Simulation summary

According to PBEsol, C4CoFe (space group R-3m, rhombohedral) has a density of 5.866 g/cm³, an average nearest-neighbor distance of 1.956 angstrom, a unit cell dimension a of 3.301 angstrom, a c lattice constant of 14.65 angstrom and an average of the 8 shortest interatomic distances from the Fe site of 1.963 angstrom.
According to PBEsol, LuYTa2O8 (space group C2) has a lowest zone-centre optic mode frequency (negative when imaginary) of 107.4 1/cm.
At the PBEsol level, BiCaScSe2Te2 (space group P2/m, monoclinic) (on the lattice of CaYScTe2Se2) shows a calculated E_gap of 0.52 eV.
At the PBE level, N8Si3Zr3 (space group P-6, hexagonal) shows a density of 4.022 g/cm³, an average nearest-neighbor distance of 1.843 angstrom, a unit cell dimension a of 8.405 angstrom, a c lattice constant of 3.171 angstrom and an average of the 4 shortest interatomic distances from the Zr site of 2.048 angstrom.
According to r²SCAN, L12 NiPt3 (space group Pm-3m, cubic) (remark: not the ground state) has a density of states N(E) averaged over approximately E_F ± 0.2 eV of 1.335 states/eV per atom, an average Fermi velocity of 3.214 10⁵ m/s, a spin polarisation in the vicinity of the Fermi level of -46.19 % and a maximum local spin moment of 1.014 μB.
According to r²SCAN, GeO8Sn2Zr (space group Cmm2, orthorhombic) has an electron effective mass of 0.31 m0.
At the HSE06@PBE level, GeSiO4 (space group Pc) (+1.5% uniaxial strain along [010]) shows a calculated smallest valence-to-conduction band gap at the same k-point of 6.191 eV.
At the CHGNet 0.3.0 (machine-learned potential) level, Al3GaN4 (space group P-4m2, tetragonal) shows a mean atomic volume of 10.9 Å^3/atom.
At the SevenNet-0 (machine-learned potential) level, AgBaF3 (space group Pm-3m, cubic) shows a mean atomic volume of 19.0 Å^3/atom.
Experimentally, AgAlO2 (P63/mmc) has a volume of 11.09 Å³/atom (diffraction). According to LDA, AgAlO2 (space group R3m, rhombohedral) has a mean atomic volume of 10.3 Å^3/atom.
Experiment gives BrLi (NaCl structure, Fm-3m) a bulk modulus of 23.8 GPa (298 K, adiabatic). At the RPBE level, BrLi (space group F-43m, cubic) shows a bulk modulus B of 18 GPa.
At the PBE level, Cd2Hg2S3Se (space group P3m1) (-1% biaxial strain in the (10-10) plane) shows a strain energy E_s of 1.126 meV atom⁻¹ and a mean biaxial stress (tension positive) of -0.675 GPa.